DFT results

- CuPt-ordered Ga$_2$PAs (R3m, rhombohedral), (11-20) surface plane, 3.9 Å film: DFT (PBEsol) calculated direct gap E$_g$,dir 1.854 eV [expt.: GaP0.5As0.5 (alloy, F-43m): smallest direct gap 2.04 eV (polycrystal, 1e+17 carriers per cm³, 300 K, electroreflectance)]
- AlBNP (P3m1, trigonal), (11-20) surface plane, 6.3 Å film: HSE06@PBE calculated direct gap E$_g$,dir 2.772 eV
- anosovite-type Ta$_3$N$_5$, (001) surface plane, 10.2 Å film: RPBE calculated direct gap E$_g$,dir 1.430 eV
- MgZnO$_2$ (P3m1, trigonal), (11-20) surface plane, 4.9 Å film: HSE06@PBE calculated direct gap E$_g$,dir 3.868 eV [expt.: MgZnO2 (alloy, P63mc): band gap 4.5 eV (film)]